DFT results

## AuPdSn2(11-20) slab (space group P-3m1, trigonal), 6.3 Å thick film
PET-OMat-S (machine-learned potential) results
surface energy σ: 0.6 J/m2

## Mg3O4Zn(110) slab (space group P4/mmm, tetragonal), 4.2 Å thick film
PBE results
valence band maximum below the vacuum level: 4.7 eV

## Ag2Se(100) slab (space group P212121, orthorhombic), 4.5 Å thick film
PBEsol results
surface energy σ: 0.3 J/m2

## wurtzite InN (space group P63mc), (11-20) surface, 9.0 Å film
PBE results
E_vac − E_CBM: 5.0 eV
measured: InN (P63mc): electron affinity = 5.8 eV (approximate value)

## CHf4N3 (space group Pm-3m, cubic), substitutional P on the C site, 12.5% P doping
PBE results
DOS near E_F (about ±0.4 eV): 0.341 states/eV per atom

## SSe3SnTi (space group Pm, monoclinic), substitutional Sc on the Ti site, 12.5% Sc doping
r²SCAN+D3(BJ) results
a-axis lattice constant: 6.011 Å
cell parameter along the b axis: 3.648 Å
unit cell dimension c: 6.509 Å
average bond length at the dopant site (6 nearest neighbors): 2.667 Å
relative change in mean atomic volume: 0.311 %

## gamma-Nb5Si3, neutral vacant Nb site (8-fold site), 32-atom supercell, Si-rich conditions
PBE results
formation energy: 1.3 eV

## FeSb2 (space group Pnnm)
PET-OMat-S (machine-learned potential) results
heat of formation: 0.0 eV atom⁻¹
measured: formation enthalpy = -15.1 kJ/mol (298 K)

## Cd2Hg2Te5Zn(11-20) slab (space group R3m, rhombohedral), 9.3 Å thick film
LDA results
valence band maximum below the vacuum level: 5.3 eV

## GeO4Si (space group P2/c, monoclinic), neutral vacant Ge site, 24-atom supercell, referenced to the pure elements
r2SCAN results
remark: doubtful: it includes the strain energy of another functional's geometry
formation energy: 11.0 eV

## Ge2PtTi (space group Pmn21, orthorhombic)
PBEsol results
heat of formation: -0.5 eV atom⁻¹

## cubic GeTe
MACE-MPA-0 (machine-learned potential) results
volume: 27 Å^3/atom
measured: volume = 27.27 Å³/atom (diffraction)

## Ta3NbC4 (space group P4/mmm)
LDA results
DOS near E_F (about ±0.4 eV): 0.333 states/eV per atom

## C6Hf2In3Zr (space group P2/m, monoclinic)
MS2 results
DOS near E_F (about ±0.4 eV): 0.409 states/eV per atom

## Ga2LiPd(110) slab (space group Fm-3m, cubic), 8.8 Å thick film
PBE results
surface energy σ: 0.7 J/m2

## η-AuSn4(110) slab (space group Ccce, orthorhombic), 8.6 Å thick film
PBEsol results
work function φ: 4.2 eV

## BiSbSnTe4 (space group R3m, rhombohedral)
r²SCAN+rVV10 results
conduction-band effective mass: 0.17 m_e

## wurtzite MgTe
PBEsol results
volume: 33 Å^3/atom
measured: volume = 33.00 Å³/atom (diffraction)

## AlAs8Ga5In2 (space group I-4m2, tetragonal)
r²SCAN+D3(BJ)-ATM results
conduction-band effective mass: 0.05 m_e

## Sb6Se2Te7 (space group C2/m, monoclinic), 2D slab, 1-layer slab
r²SCAN+D3(BJ) results
theoretical direct band gap: 0.967 eV

## CGeSi6(010) slab (space group Cm, monoclinic), 3.7 Å thick film
LDA results
valence band maximum below the vacuum level: 5.1 eV

## BrPZn2 (space group R3m, rhombohedral), 2D slab, 4 ML
PBE+D3(BJ) results
average nearest-neighbour interatomic distance: 2.363 Å
out-of-plane distance between the outermost atoms: 24.03 Å
average layer spacing d_avg: 6.798 Å

## L10 CuNi
LDA results
remark: doubtful
theoretical band gap: 0.0 eV

## marcasite NaO2(010) slab, 11.1 Å thick film
PBEsol results
theoretical band gap: 0.0 eV

## NaCl-type AgI(110) slab, 12.7 Å thick film
PBEsol results
theoretical band gap: 0.7 eV
measured: bulk AgI (wurtzite, P63mc): band gap = 2.8 eV (300 K)

## GeSe4Sn (space group I-4, tetragonal), substitutional Fe on the Sn site, 1 out of 5
PBEsol results
remark: doubtful
theoretical largest energy gap near the Fermi level: 0.327 eV

## N2NbTa(11-20) slab (space group P-6m2, hexagonal), 8.9 Å thick film
PBE results
surface energy σ: 3.0 J/m2

## La3Pd2 (space group R-3)
r2SCAN results
DOS near E_F (about ±0.4 eV): 0.988 states/eV per atom

## Al2PAs (space group R3m)
PBEsol results
a-axis lattice constant: 3.941 Å
unit cell dimension c: 19.32 Å
crystal density: 3.064 g/cm^3
average nearest-neighbour interatomic distance: 2.393 Å
average distance d_avg from As to the 4 nearest atoms: 2.439 Å

## AlGaNP(11-20) slab (space group P3m1, trigonal), 8.7 Å thick film
PBEsol results
surface energy σ: 0.4 J/m2

## BiF6K (space group P42/mcm, tetragonal)
B3LYP results
theoretical band gap: 5.4 eV

## InAlNSb (space group R3m), (11-20) surface, 7.9 Å film
PBE results
surface energy σ: 0.3 J/m2